As measured, LiI (Fm-3m) has a band gap of 6.4 eV. We ran HSE06@PBE on LiI (space group Fm-3m) and found that its calculated band gap E_g is 5.23 eV.
As measured, bulk Mo0.5Ru0.5 (alloy) has a band gap of 0 eV (a metal, no gap). We ran PBE on the (11-20) surface of hexagonal MoRu (space group P-6m2) (6.9 Å thick film) and found that its calculated band gap E_g is 0.00 eV.
When bulk HgS (P3221) is measured, the band gap is 2.0 eV. When the (11-20) surface of wurtzite HgS (10.4 Å thick film) is calculated with PBE (remark: doubtful: the cells may differ in a second way, such as a distortion that only some of them made, so their differences needn't come from the stated change), the calculated band gap E_g is 1.18 eV.
When InGaO3 (β-Ga2O3 type, C2/m) is measured, the band gap is 3.3 eV (approximate). When rhombohedral InGaO3 (space group R3c) is calculated with HSE06@PBE, the calculated band gap E_g is 3.29 eV.
We ran HSE06 on the (010) surface of AgBiS (space group Pnma) (6.6 Å film) and found that its calculated band gap E_g is 1.10 eV.
We ran r2SCANh on tetragonal SrBaZr2O6 (space group P4/mmm) and found that its calculated band gap E_g is 4.62 eV.
When the (11-20) surface of AlBN2 (space group P3m1) (8.6 Å film) is calculated with rVV10, the calculated band gap E_g is 2.56 eV.
We ran LAK on monoclinic NbAsP (space group Cm) and found that its calculated band gap E_g is 0.00 eV.